Within r2SCAN, Al2CoMn (space group No. 139) is found to have an energy of formation of -0.35 eV/atom.
Experiment gives ReBa2NaO6 (Fm-3m) a volume of 14.18 Å³/atom (diffraction). ReBa2NaO6 (space group No. 148) was studied in PBE, where its volume equals 14.8 Å³/atom.
Within r2SCAN, LiCuO2 (space group P3m1) is found to have a largest atomic moment of 1.01 μB, a magnetisation of 0.00 T and a lead of parallel spins over the best other order of -3.1 meV per magnetic atom.
half-Heusler SnPtTi (space group No. 216) was studied in r2SCAN, where its net moment equals 0.00 μB/atom.
KBaMgF5 (space group P4/nmm) was studied in r2SCAN+rVV10, where its calculated band gap equals 6.92 eV.
Within r2SCAN+rVV10, Ir5Sb3Te5Se2 (space group No. 8) is found to have an energy of formation of -0.37 eV/atom.
Mo2MnB3 (space group Cmcm) was studied in r2SCAN, where its density equals 7.86 g/cm³, its energy above competing phases equals 25 meV/atom, its cohesive energy equals 5.99 eV/atom and its states at Fermi level equals 0.37 per eV per atom.
Within derived from a Pourbaix diagram (r2SCAN+U, with tabulated energies of ions and oxides), betaII-MnLi2SiO4 is found to have a largest driving force per Mn atom to decompose in water at pH 0 from 1.23 to 1.8 V of 4.75 eV.